First-principles data

## Bi2HgF8 (space group No. 12)
HSE results
calculated direct gap E_g^dir: 5.18 eV

## CoSeCl (space group P-3m1)
HSE results
calculated direct gap E_g^dir: 2.60 eV

## SrPbP2Se6 (space group No. 7)
HSE results
calculated direct gap E_g^dir: 2.80 eV

## ThTa2O7 (space group No. 12)
HSE results
calculated direct gap E_g^dir: 4.27 eV

## layered perovskite Na2La2Ti3O10
HSE results
calculated direct gap E_g^dir: 3.82 eV
expt.: band gap 3.5 eV (powder)

## Ca3In2Te4 (space group P-3m1)
HSE results
calculated direct gap E_g^dir: 1.42 eV

## monoclinic AgO
GGA-PBE results
calculated direct gap E_g^dir: 0.35 eV

## LuHfNbO6 (space group No. 9)
HSE results
calculated direct gap E_g^dir: 5.05 eV
crystal density: 8.59 g/cc
formation energy ΔE_cp relative to the most competing phases: 42 meV per atom

## Ce2UO5 (space group R-3m)
r²SCAN+U results
calculated direct gap E_g^dir: 0.84 eV

## PtPS (space group C2/c)
HSE results
calculated direct gap E_g^dir: 2.73 eV

## Cs2PtTe (space group No. 164)
HSE results
calculated direct gap E_g^dir: 1.87 eV

## BaHfN2 (space group P4/nmm)
r²SCANh results
calculated direct gap E_g^dir: 2.35 eV
calculated band gap including spin-orbit coupling: 2.25 eV
crystal density: 7.99 g/cc
formation energy ΔE_cp relative to the most competing phases: -118 meV per atom
expt.: smallest direct gap 2.18 eV (298 K, diffuse reflectance), band gap 2.17 eV (polycrystal, optical absorption edge)

## ScVO4 (space group No. 13)
r²SCAN results
calculated direct gap E_g^dir: 2.37 eV
expt.: ScVO4 (I41/amd): optical gap 3.49 eV (77 K, lowest band of the luminescence excitation spectrum)

## spinel Mn2CrO4 (space group No. 227)
r²SCAN results
calculated direct gap E_g^dir: 0.74 eV

## Rb4BiO3I (space group No. 156)
r²SCANh results
calculated direct gap E_g^dir: 3.85 eV
crystal density: 4.29 g/cc
formation energy ΔE_cp relative to the most competing phases: 32 meV per atom

## CrUO6 (space group No. 15)
r²SCAN+U results
calculated direct gap E_g^dir: 2.14 eV

## LiNbF6 (space group No. 148)
r²SCAN results
calculated direct gap E_g^dir: 6.17 eV

## AgCrSe2 (space group No. 160)
HSE results
calculated direct gap E_g^dir: 1.93 eV
expt.: AgCrSe2 (R3m): smallest direct gap 0.84 eV (film, 100 nm, optical absorption edge)

## pyrite-type CdO2
HSE results
calculated direct gap E_g^dir: 3.20 eV

## NaReO4 (space group No. 141)
optB86b-vdW results
calculated direct gap E_g^dir: 4.03 eV

## CoAuSe2Br4 (space group Cc)
HSE results
calculated direct gap E_g^dir: 1.69 eV

## Ba3MgS4 (space group No. 217)
GGA-PBE results
calculated direct gap E_g^dir: 2.38 eV

## CsRbPtAs2 (space group No. 63)
HSE results
calculated direct gap E_g^dir: 1.51 eV

## Bi2Se2S (space group Pnma)
HSE results
calculated direct gap E_g^dir: 1.65 eV

## LiClO4 (space group I-4)
HSE results
calculated direct gap E_g^dir: 8.46 eV

## ScOCl (space group No. 129)
HSE results
calculated direct gap E_g^dir: 5.83 eV

## NaCuFe2O4 (space group No. 4)
r²SCAN results
calculated direct gap E_g^dir: 1.76 eV

## LiBH4S4 (space group Pc)
HSE results
calculated direct gap E_g^dir: 5.07 eV

## LaF3 (space group P63/mmc)
HSE results
calculated direct gap E_g^dir: 9.52 eV
expt.: LaF3 (P-3c1): band gap 9.7 eV

## KPN2 (space group No. 122)
r²SCAN results
calculated direct gap E_g^dir: 4.41 eV

## Rb2PdI6 (space group I4/m)
HSEsol results
calculated direct gap E_g^dir: 0.94 eV
crystal density: 5.04 g/cc
formation energy ΔE_cp relative to the most competing phases: 18 meV per atom

## CdAlCl5 (space group No. 82)
HSEsol results
calculated direct gap E_g^dir: 4.63 eV
crystal density: 3.06 g/cc
formation energy ΔE_cp relative to the most competing phases: 67 meV per atom